Formula	Space group	Theory	Volume per atom [Å3/atom]	measured
spinel ferrous chromite	-	revTPSS	10.4	volume = 10.50 Å³/atom (diffraction)
potassium blue bronze (K₃Mo₁₀O₃₀)	-	r²SCAN+D4	14.0	volume = 14.08 Å³/atom (diffraction)
orthorhombic K₄Nb₆O₁₇ (tetrapotassium hexaniobate)	Pna2₁, orthorhombic	HSE06+D3	15.0	volume = 15.55 Å³/atom (diffraction)
monoclinic Ag₂MoI₄O₁₄	C2/c, monoclinic	r²SCAN+rVV10	14.2	volume = 14.80 Å³/atom (293 K, diffraction)